{"compound": "CaAgAsS4", "space_group": "I-4, tetragonal", "system": "I-4 ordered phase, 100% dissimilar pairs", "method": "LDA", "remark": "doubtful: the cells may differ in a second way, such as a distortion that only some of them made, so their differences needn't come from the stated change", "theoretical band gap [eV]": 1.78}
{"compound": "Pd3Ni5", "space_group": "Cmmm, orthorhombic", "method": "EAM (force field)", "bulk modulus [GPa]": 147}
{"compound": "Mo2CrRuN4", "space_group": "P-3m1, trigonal", "method": "TM", "volume [Å³/atom]": 9.5}
{"compound": "W2MoCo", "space_group": "R-3m", "method": "BEEF-vdW", "net moment [μB/atom]": 0.24}
{"compound": "CdAl2O4", "space_group": "Imma, orthorhombic", "method": "HSE06", "bulk modulus [GPa]": 198}
{"compound": "TiVGe2", "space_group": "Pmm2, orthorhombic", "method": "PET-OMAD-S (machine-learned potential)", "remark": "without LO-TO splitting", "top optical phonon [cm-1]": 349}
{"compound": "PdIn", "space_group": "Pm-3m, cubic", "system": "(111) in-plane biaxial strain of +3%, no out-of-plane cell relaxation", "method": "r²SCAN", "mean distance to the nearest neighbour [Å]": 2.834, "shortest distance from In to its first shell of neighbours [Å]": 2.834, "longest distance from In to its first shell of neighbours [Å]": 2.909}
{"compound": "Cu2ZnGeTe4", "space_group": "C2, monoclinic", "method": "HSE06", "remark": "doubtful: it includes the strain energy of another functional's geometry", "energy relative to the I-42m order [meV/atom]": -3.629}
{"compound": "Ba4PbBr10", "space_group": "I4/m, tetragonal", "method": "PBEsol", "remark": "doubtful", "hole mass (harmonic mean over directions) [m_e]": 0.952}
{"compound": "Ru4Pd4Ni", "space_group": "I4/mmm, tetragonal", "system": "uniaxial strain ε = +3% along [001]", "method": "r²SCAN", "volume [Å³/atom]": 14.1}
{"compound": "ScFeC2", "space_group": "P4/nmm, tetragonal", "method": "r²SCAN", "net moment [μB/atom]": 0.46}
{"compound": "Ga5NAs4", "space_group": "Imm2, orthorhombic", "method": "revTPSS", "density of states within about 0.2 eV of the Fermi level [states/eV per atom]": 0.019}
{"compound": "Sc3AsSeS", "space_group": "Imm2", "method": "PBEsol", "theoretical band gap [eV]": 0.00}
{"compound": "Hf2MoCo6Al3", "space_group": "P4/mmm, tetragonal", "system": "(001)-plane biaxial strain: +1.2%", "method": "PBEsol", "theoretical band gap [eV]": 0.00}
{"compound": "NiO", "space_group": "R-3m, rhombohedral", "method": "TM", "hole mass (harmonic mean over directions) [m_e]": 0.923, "largest spin moment on one atom [μB]": 1.461, "experimental value": "ordered moment = 2 μB (rhombohedral, for Ni, neutron diffraction); NiO (rocksalt, Fm-3m): hole mass = 6 m_e"}
{"compound": "Ag12InSn2", "space_group": "I4/m, tetragonal", "method": "r²SCAN", "energy of formation [eV/atom]": 0.00}
{"compound": "Mn2FeInN", "space_group": "P4/mmm, tetragonal", "method": "PBEsol", "net moment [μB/atom]": 0.71}
{"compound": "fluorite ZrO2", "method": "HSE06", "theoretical smallest direct gap [eV]": 5.423, "experimental value": "ZrO2 (monoclinic, P21/c): smallest direct gap = 5.3 eV (electron energy loss spectroscopy)"}
{"compound": "Pb2BiTaO6", "space_group": "C2/m, monoclinic", "system": "(100)-plane biaxial strain: -2%", "method": "HSE06@PBE", "theoretical smallest direct gap [eV]": 3.207}
{"compound": "PbGe13Si2", "space_group": "P3m1, trigonal", "method": "HSE06", "theoretical band gap [eV]": 0.00}
{"compound": "V2TiSi2C5", "space_group": "P3m1, trigonal", "system": "(0001)-plane biaxial strain: +1%", "method": "mBEEF", "volume [Å³/atom]": 11.4}
{"compound": "HfVO4", "space_group": "P4/nmm, tetragonal", "method": "PBEsol", "density of states within about 0.4 eV of the Fermi level [states/eV per atom]": 0.362, "spin polarisation near the Fermi level [%]": 99.43, "largest spin moment on one atom [μB]": 1.096}
{"compound": "SnClF3", "space_group": "Cmcm, orthorhombic", "system": "at p = 3 GPa", "method": "MS0", "theoretical smallest direct gap [eV]": 2.878}
{"compound": "C16H8N2", "space_group": "P-1", "system": "at 1 GPa", "method": "HSE06+D3", "volume [Å³/atom]": 9.8, "experimental value": "C16H8N2 (P-1) at ambient pressure: volume = 10.40 Å³/atom (293 K, diffraction)"}